UAuSi (P-6m2): calculated and measured properties

Volume. Measurements give 20.18 Å³/atom (diffraction). Calculations give 20.68 Å³/atom with PBE and 21.29 Å³/atom with r²SCAN.